Computed values

AsCl3 (arsenic trichloride) in R-3, No. 148, under 1 GPa | HSE06@PBE | calculated band gap: 4.57 eV
CoNiGe2Si2 in R-3m, No. 166, +2.25% shear deformation between [1-100] and [0001] | PW91 | calculated band gap: 0.00 eV
Ag2Au7Sn3 in P3m1, No. 156 | DFT (PBE) | calculated band gap: 0.00 eV
ordered In0.5Al0.5N in P3m1, No. 156, -3% [0001] uniaxial strain | GW (G0W0@PBE) | calculated band gap: 1.65 eV [lab value: In0.5Al0.5N (alloy, wurtzite, P63mc): optical gap = 2.56 eV (film, sputtered on sapphire, degenerate n-type 10^20-10^21 cm-3, Burstein-Moss shifted)]
ordered ZnS0.5Se0.5 in P-4m2, No. 115, under biaxial strain of -2.4% in the (001) plane | HSE06@PBE | calculated band gap: 2.74 eV
KLaTiO4 in P4/nmm, -2% biaxial strain in the (001) plane | DFT (PBEsol) | calculated band gap: 2.47 eV [lab value: unstrained KLaTiO4 (P4/nmm): band gap = 4.09 eV (powder)]
Zn2SnGeO6 in R3, +0.8% biaxial strain in the (0001) plane | DFT (PBEsol) | calculated band gap: 1.33 eV
wurtzite CuCl in P63mc, +1.5% biaxial strain in the (0001) plane | DFT-LDA | calculated band gap: 1.04 eV [lab value: unstrained CuCl (γ): band gap = 3.4 eV (direct)]
Na3TaNb2O9 in P-3m1, No. 164, under 15 GPa | HSE06@PBE | calculated band gap: 3.82 eV
Ba2Bi2Te5 in P-3m1, No. 164 | r2SCAN+rVV10 | calculated band gap: 0.00 eV
TaSbO5 in Pm, No. 6 | HSE06@PBE | calculated band gap: 3.01 eV
ordered Zr0.5Ti0.5Se2 in P-4m2, No. 115 | RPBE (remark: doubtful: so small a gap may close between the k-points) | calculated band gap: 0.06 eV
Zr3Ge3N8 in C2, +1% biaxial strain in the (100) plane | B3LYP | calculated band gap: 3.13 eV
WAsBr in P-6m2, No. 187 | PBE+D3(BJ) | calculated band gap: 0.00 eV
MgMnF4 in Cmmm, +3% uniaxial strain along [010] | hybrid DFT (HSE06) | calculated band gap: 5.11 eV
ordered In0.5Ga0.5N in Pmn2_1, No. 31, -1% [010] uniaxial strain | PW91 | calculated band gap: 0.37 eV [lab value: In0.5Ga0.5N (alloy, wurtzite, P63mc): band gap = 1.75 eV (film, 295 K, optical absorption)]